DFT results

[revPBE+D3] CePt₂ in Fd-3m, no. 227: net magnetization = 0.24 μB per atom
[revPBE+D3] Bi2Ge3O9 in P63/m: bulk modulus K = 48 GPa
[RPBE] perovskite YTiO3 in Pnma: bulk modulus K = 168 GPa [lab value: bulk modulus = 163 GPa (orthorhombic perovskite (GdFeO3 type), 295 K, synchrotron powder XRD in diamond-anvil cell)]
[vdW-DF2] pyrite FeS2 in Pa-3: elastic constant C33 = 285 GPa, elastic constant C44 = 84.4 GPa, elastic constant C66 = 84.4 GPa [lab value: C44 = 105.2 GPa (pyrite, single crystal, 298 K)]
[rVV10] Heusler Pd₂ZrAl in Fm-3m, no. 225: ΔEf = -0.78 eV per atom
[r2SCAN] rocksalt rubidium fluoride in Fm-3m, no. 225: unit-cell parameter a = 5.640 Å [lab value: a = 5.64 Å (298 K)]
[revPBE] europium diselenide in I4/mcm, no. 140: unit-cell parameter a = 6.440 Å, c lattice constant = 7.838 Å [lab value: a = 6.396, c = 7.859 Å (tetragonal, single crystal, 273 K, single-crystal X-ray diffraction)]
[r2SCAN0] cubic Laves phase LuAl₂ in Fd-3m, no. 227: V/N = 19.1 Å3/atom
[vdW-DF3-opt2] hcp thulium in P6₃/mmc, no. 194: elastic constant C33 = 97.1 GPa, elastic constant C44 = 30.9 GPa, elastic constant C66 = 31.7 GPa [lab value: C33 = 81.5 GPa (ultrasonic velocities at room temperature), C44 = 28.2 GPa (ultrasonic velocities at room temperature)]
[PBE0] C15 LuRh2 in Fd-3m: unit-cell parameter a = 7.410 Å [lab value: a = 7.412 Å (C15 Cu2Mg type)]
[r2SCAN-L] Nb2CAs MAX phase in P63/mmc (remark: without LO-TO splitting): maximum zone-center phonon frequency (no LO-TO splitting) = 588 cm⁻¹
[PBE+U] C1b MnNiSb: calculated band gap Eg = 0.00 eV [lab value: band gap = 0 eV (C1_b half-Heusler, metallic, no gap)]
[PBE0] bertrandite (Be₄Si₂O₇(OH)₂): unit-cell parameter a = 8.720 Å, b-axis lattice constant = 15.308 Å, c lattice constant = 4.572 Å [lab value: a = 8.713, b = 15.268, c = 4.568 Å (diffraction, on the paper's own axes)]
[RPBE] Re₂Al in I4/mmm, no. 139: V/N = 14.7 Å3/atom
[r2SCAN+rVV10] lime (CaO): V/N = 13.7 Å3/atom [lab value: volume = 13.97 Å³/atom (293 K, diffraction)]
[rVV10] Cs₂Ag₂TiS₄ in P4₂/mcm, no. 132: ΔEf = -1.08 eV per atom
[PBEsol] Cs₂AgF₄ in Cmce, no. 64 (remark: in its own antiferromagnetic order): net magnetization = 0.00 μB per atom [lab value: saturation moment per atom = 0.1286 μB (saturation magnetization)]
[r2SCAN0] perovskite potassium trifluoromagnesate: ΔEf = -3.65 eV per atom
[rev-vdW-DF2] triiron silicide in Fm-3m, no. 225: longitudinal sound velocity = 6.94 km/s, vT = 3.69 km/s, Debye characteristic temperature = 546 K [lab value: Debye temperature = 501 K (from elastic constants at 0 K)]
[RPBE] zincblende gallium mononitride in F-43m, no. 216: V/N = 12.0 Å3/atom [lab value: GaN (P63mc): volume = 11.52 Å³/atom (diffraction)]
[RPBE] YCu2 in Imma: ΔEf = -0.28 eV per atom
[PBE] strontium tetraborate in Pmn2₁, no. 31: calculated direct gap Eg^dir = 7.51 eV
[revTPSS] rhombohedral Bi2Se3 in R-3m: unit-cell parameter a = 4.139 Å, c lattice constant = 29.912 Å [lab value: a = 4.14, c = 28.7 Å (tetradymite, 298 K)]
[PBEsol] C15 LaPt2 in Fd-3m: unit-cell parameter a = 7.744 Å [lab value: a = 7.781 Å (diffraction)]